Computed values

crystal, space group, system, method, remark, result, expt.
Cu2CrNb2S6, P-3m1, -, r2SCAN+rVV10, the magnetic order is undecided, largest local moment 2.94 μB; magnetic polarization J 0.19 T; absolute spin polarisation at the Fermi level 26 %; FM stabilisation energy against the most favourable competing order 0.0 meV per magnetic atom, -
BeSiAsP, Cc, -, hybrid DFT (HSE06), -, calculated bandgap energy 1.71 eV, -
Mo3Mn, P4/nmm, -, DFT (r2SCAN), -, magnetic moment per atom 0.00 μ_B/atom, -
NaSbF6, R-3, -, "diffusion Monte Carlo on cohesion (with LDA's fixed nodes, against r2SCAN+rVV10)", -, diffusion Monte Carlo correction to the cohesive energy 0.04 eV/atom, -
BaAlSn3, Cm, -, DFT (r2SCAN), -, mass density 5.55 g/cm^3; formation energy with respect to competing phases 3 meV atom⁻¹; cohesive energy 3.50 eV/atom; total density of states (TDOS) at EF 0.11 per eV per atom, -
AuIrO4, P42/m, -, DFT (r2SCAN), -, mass density 8.24 g/cm^3; formation energy with respect to competing phases 126 meV atom⁻¹; cohesive energy 4.06 eV/atom; total density of states (TDOS) at EF 0.19 per eV per atom, -
Pd2TiIn, Fm-3m, -, DFT (r2SCAN), -, modulus of rigidity (G) 32 GPa; Young's modulus E 90 GPa, -
Fe2AlB2, Cmmm, -, DFT (r2SCAN), -, bulk modulus 231 GPa, "bulk modulus = 162.4 GPa (298 K, mechanical resonance)"
LaCoInO5, P-1, -, r2SCAN+U, -, largest local moment 1.20 μB; magnetic polarization J 0.00 T; FM stabilisation energy against the most favourable competing order -4 meV per magnetic atom, -
Ti4Cu9Zn3, Pm-3m, -, DFT (r2SCAN), -, E_form -0.16 eV/atom, -
CrAgAl2, P4/mmm, -, DFT (r2SCAN), -, mass density 5.77 g/cm^3; formation energy with respect to competing phases 103 meV atom⁻¹; cohesive energy 3.45 eV/atom; total density of states (TDOS) at EF 0.49 per eV per atom, -
CoGeMo2Se6, P21/c, -, r2SCAN+rVV10, -, V/N 19.9 Å3/atom, -
Mg2NiTi5N8, R-3m, -, DFT (r2SCAN), -, magnetic moment per atom 0.00 μ_B/atom, -
Au3IrOF4, P1, -, DFT (r2SCAN), -, V/N 14.8 Å3/atom, -
MgMn2Ga, I4/mmm, (110) surface, DFT (r2SCAN), -, electron work function 3.54 eV, -
SrNbVO6, C2, -, DFT (r2SCAN), -, mass density 4.37 g/cm^3; formation energy with respect to competing phases -1 meV atom⁻¹; cohesive energy 6.31 eV/atom, -